DFT results

W3Sn4FeCu24S32 (space group I-42m) by r2SCAN meta-GGA -> volume 18.7 Å³ per atom
NbBa2F8 (space group Pnma) by r2SCAN meta-GGA -> volume 14.6 Å³ per atom
Be2MoTa2 (space group P4/mbm) by r2SCAN meta-GGA -> volume 13.4 Å³ per atom
silver(I) tungstate (space group P-1) by r2SCAN meta-GGA -> volume 14.3 Å³ per atom
Zr2Al4C5 (space group R-3m) by r2SCAN meta-GGA -> volume 12.0 Å³ per atom; vs measured: Zr2Al4C5 (R3m): volume 11.86 Å³/atom (diffraction)
ZnSr3 (space group P4/mmm) by r2SCAN+rVV10 -> volume 41.1 Å³ per atom
Au6AgMg3 (space group P21/m) by r2SCAN meta-GGA -> volume 17.4 Å³ per atom
TiZr5N6 (space group C2/m) by GGA-PBEsol -> volume 11.4 Å³ per atom
chalcopyrite silver aluminium telluride by HSE06+D3 -> volume 29.2 Å³ per atom; vs measured: volume 29.31 Å³/atom (diffraction)
Pt3SrGe (space group P4/nmm) by r2SCAN meta-GGA -> volume 19.3 Å³ per atom
Ir2Ba4O9 (space group P-3m1) by r2SCAN meta-GGA -> volume 15.9 Å³ per atom
MgTm8Pb15Sb8O48 (space group P1) by r2SCANh -> volume 13.9 Å³ per atom
BiCu16Al15Se16S16 (space group C2) by r2SCANh -> volume 20.3 Å³ per atom
SnCu6O8 (space group Fm-3m) by r2SCAN meta-GGA -> volume 12.7 Å³ per atom
ThCaSb2 (space group R-3m) by r2SCAN+rVV10 -> volume 32.6 Å³ per atom
Al11GaMg17H (space group P1), no spin by r2SCAN meta-GGA -> volume 19.1 Å³ per atom